Calculated properties

When RbNaBiF<sub>6</sub> (P-31c) is calculated with HSE06 hybrid DFT, the calculated band gap is 1.5 eV.
When beta-AgGaO<sub>2</sub> is calculated with GW (G0W0@r2SCAN), the calculated band gap is 2.3 eV. As measured, it has a band gap of 2.19 eV (powder).
We ran GW (G0W0@r2SCAN) on La2Cu2O2SeS (P4mm) and found that its calculated band gap is 2.9 eV.
When Rb<sub>2</sub>BiF<sub>6</sub> (P2<sub>1</sub>/c) is calculated with HSE06 hybrid DFT, the calculated band gap is 1.5 eV.
When BaV<sub>2</sub>O<sub>5</sub>(SeO<sub>3</sub>) (Pnma) (on the r2SCAN structure) is calculated with G0W0@PBE, the calculated band gap is 3.5 eV. When it is measured, the band gap is 2.13 eV (powder, UV-vis diffuse reflectance).
When ordered Ba<sub>0.6</sub>Sr<sub>0.4</sub>TiO<sub>3</sub> (C2/m) (on the r2SCAN structure) is calculated with G0W0@r2SCAN, plus r2SCAN's shift by spin-orbit coupling, the calculated band gap is 3.2 eV. In experiments on Ba0.6Sr0.4TiO3 (alloy, Pm-3m), the optical gap is 3.1 eV (ceramic, UV-vis absorption).
We ran GW (G0W0@r2SCAN) on Cu<sub>2</sub>CdGeTeS<sub>3</sub> (Cm) and found that its calculated band gap is 1.2 eV.
When Ge<sub>3</sub>Te<sub>2</sub>Se (P-3m1) is calculated with GW (G0W0@HSE06), the calculated band gap is 0.5 eV.
When Rb<sub>3</sub>Cu<sub>2</sub>FeCl<sub>9</sub> (P-3m1) is calculated with HSE06 hybrid DFT, the calculated band gap is 0.1 eV.
We ran HSE06 hybrid DFT on Ra2EuBiO6 (C2/m) and found that its calculated band gap is 3.3 eV.
When MgCuP (Pnma) is calculated with GW (G0W0@HSE06), the calculated band gap is 0.7 eV.
We ran GW (G0W0@r2SCAN) on tetragonal Cu<sub>2</sub>S and found that its calculated band gap is 1.4 eV. In experiments on Cu2S (phase not stated), the band gap is 1.2 eV.
When AgCd<sub>2</sub>InSe<sub>4</sub> (I-42m) is calculated with GW (G0W0@r2SCAN), the calculated band gap is 1.4 eV.
We ran HSE06 hybrid DFT on CuMn2O6 (P-31m) and found that its calculated band gap is 0.4 eV.
When Mn<sub>2</sub>AlO<sub>6</sub> (P-31m) is calculated with HSE06 hybrid DFT, the calculated band gap is 0.5 eV.
When CuIn3Sb2Te2 (P-4m2) is calculated with GW (G0W0@HSE06), the calculated band gap is 0.6 eV.
When SrCuSeF (P4/nmm) is calculated with GW (G0W0@r2SCAN), the calculated band gap is 2.8 eV. Measurements on SrCuSeF (P4/nmm) find an optical gap of 2.8 eV (at an unstated temperature, by optical transmission, on a film).
When Fe(O<sub>2</sub>)F<sub>2</sub> (P-1) is calculated with HSE06 hybrid DFT, the calculated band gap is 2.9 eV.
When BiCuOSe (P4/nmm) (on the r2SCAN structure) is calculated with G0W0@PBE, the calculated band gap is 1.0 eV. Experiment gives BiCuOSe (P4/nmm) a band gap of 0.8 eV (tetragonal ZrCuSiAs type, powder, 300 K, UV-Vis diffuse reflectance).
We ran GW (G0W0@r2SCAN) on tetragonal Mg<sub>2</sub>TiO<sub>4</sub> and found that its calculated band gap is 5.9 eV.
We ran HSE06 hybrid DFT on LiPb(CO<sub>3</sub>)<sub>2</sub> (R-3) and found that its calculated band gap is 0.9 eV.
When FeS (Cmme) is calculated with HSE06 hybrid DFT, the calculated band gap is 2.0 eV. In the lab, FeS (P-62c) shows a band gap of 0.1 eV (p-type).
We ran GW (G0W0@r2SCAN) on ZnInON (Pca2<sub>1</sub>) and found that its calculated band gap is 1.4 eV.
We ran an optimally tuned hybrid with spin-orbit coupling on sillenite-type Bi<sub>12</sub>SiO<sub>20</sub> (on the r2SCAN structure) and found that its calculated band gap is 3.6 eV. In the lab, it shows a band gap of 3.2 eV (single crystal).
We ran HSE06 hybrid DFT on Rb<sub>8</sub>I<sub>3</sub>Br<sub>4</sub> (C2/m) and found that its calculated band gap is 0.5 eV.
We ran HSE06 hybrid DFT on Cs<sub>3</sub>Ce<sub>3</sub>MnS<sub>8</sub> (R-3m) and found that its calculated band gap is 1.1 eV.
When BaLa<sub>2</sub>ZnO<sub>5</sub> (I4/mcm) is calculated with GW (G0W0@r2SCAN), the calculated band gap is 5.1 eV. In experiments on it, the optical gap is 4.7 eV (roughly, from a Tauc plot for an indirect gap, at an unstated temperature, by diffuse reflectance, on a powder).
When ThNBr (P4/nmm) is calculated with GW (G0W0@r2SCAN), the calculated band gap is 3.9 eV.
When Rb<sub>3</sub>U<sub>2</sub>S<sub>7</sub> (C2/m) is calculated with r2SCAN+rVV10, the calculated band gap is 0.7 eV.
When Hf<sub>3</sub>Pd<sub>4</sub>Sb<sub>4</sub> (I-42m) is calculated with GW (G0W0@r2SCAN), the calculated band gap is 0.7 eV.
When cubic Ag<sub>3</sub>PO<sub>4</sub> (on the r2SCAN structure) is calculated with G0W0@r2SCAN, the calculated band gap is 2.4 eV.
When C12H7CeN2O7 (Cc) is calculated with r2SCAN+rVV10, the calculated band gap is 0.1 eV.